| Crystal | Space group | System | Functional | Remark | Result | observed |
|---|---|---|---|---|---|---|
| Pb₃Sn | Pmmn | - | TPSS | - | density of states within about 0.2 eV of the Fermi level 0.238 states/eV per atom | - |
| V | Im-3m | -2% biaxial strain in the (111) plane | MACE-MPA-0 (machine-learned potential) | - | volume 13 Å³ per atom | unstrained V (Im-3m): volume = 13.82 Å³/atom (diffraction) |
| AlHgZr₂ | I4/mmm | - | BEEF-vdW | - | density of states within about 0.2 eV of the Fermi level 0.801 states/eV per atom; mean Fermi velocity 4.081 10⁵ m/s; energy relative to the P4/mmm structure 52.35 meV/atom | - |
| IrSb | P6₃mc | - | PET-MAD-S 1.6 (machine-learned potential) | - | elastic Debye temperature 76.86 K | - |
| RbKCu2F6 | I422 | at 4 GPa | HSE06 hybrid DFT | doubtful | calculated band gap 2.7 eV | - |
| mercurous azide (HgN₃) | P2₁/c | - | B1WC | - | calculated band gap 3.5 eV | - |
| C₆H₁₂ | P2₁/c | at p = 1 GPa | HSE06+D3 | - | longest distance from C to its first shell of neighbours 1.096 Å; change in volume -7.781 % | - |
| Pt₂Pd₃Fe₃ | Pmmm | - | TPSS | - | density of states within about 0.2 eV of the Fermi level 0.719 states/eV per atom; spin polarisation near the Fermi level -47.97 %; largest spin moment on one atom 3.202 μB | - |
| Ni₂Co₃V | C2/m | - | N12 | - | calculated band gap 0.0 eV | - |
| MnP-type ruthenium monophosphide | - | - | DFT (PBEsol) | - | density of states within about 0.2 eV of the Fermi level 0.535 states/eV per atom | - |
| Ni₄PtFe | C2/m | +5.4% shear, axes [001] and [010] | PET-OMat-S (machine-learned potential) | - | energy relative to the unstrained cell 14.02 meV/atom; shear stress 7.029 GPa | - |
| PbSnPt₁₀ | Pmmm | - | r2SCAN meta-GGA | - | energy of formation -0.1 eV per atom | - |
| In₄S₂Se₃Te | Pm | - | r2SCAN+D3(BJ) | - | onset of strong absorption (10 per μm) 2.205 eV; reflectance at 589 nm 30.11 %; refractive index at 589 nm 3.382; extinction coefficient at 589 nm 0.393; refractive index at 193 nm 1.956; extinction coefficient at 193 nm 1.936 | - |
| CoPtAs | F-43m | on the lattice of CoNiAs | WC | - | calculated band gap 0.0 eV | - |
| ZrHfCu₄Se₆ | Pm | uniaxial [010] strain of +1.6%, laterally clamped | r2SCAN+D3(BJ) | - | energy relative to the unstrained cell 2.000 meV/atom; uniaxial stress, positive in tension 1.986 GPa | - |
| NbLu₂LiO₆ | P2₁/c | (010) in-plane biaxial strain of -1.6% | HISS+SOC | - | mean electron mass 1.20 electron masses | - |
| Pb5Ge2Sn3 | Imm2 | - | r2SCAN meta-GGA | - | volume 36 Å³ per atom | - |
| ZnAg₂La₄Mg | R3̄m | -0.5% [0001] uniaxial strain | HSE06 hybrid DFT | - | calculated band gap 0.0 eV | - |
| BiCo₂O₆ | P3̄1m | - | r2SCAN-L | - | net moment 0.2 μB per atom | - |
| Lu₂Ba₂O₅ | P4/mmm | at p = 20 GPa | HSE06 hybrid DFT | - | volume 15 Å³ per atom | - |
| Cu2ZnGeS2Te2 | C2 | -1.2% biaxial strain in the (001) plane | DFT (PBEsol) | - | volume 22 Å³ per atom | - |
| Ag₃Nb₄ | P6/mmm | in the Nb₄Cu₃ lattice | r2SCAN+D3(BJ)-ATM | - | density of states within about 0.2 eV of the Fermi level 0.813 states/eV per atom | - |
| CaGaNO | Pca21 | - | HSE06 hybrid DFT | - | volume 14 Å³ per atom | - |
| In₃MnSr | Pm3̄m | +2% [001] uniaxial strain | r2SCAN meta-GGA | - | density 5.802 g/cm³; mean distance to the nearest neighbour 2.799 Å; shortest distance from Sr to its first shell of neighbours 3.642 Å; longest distance from Sr to its first shell of neighbours 3.679 Å; mean transverse strain -0.020 % | - |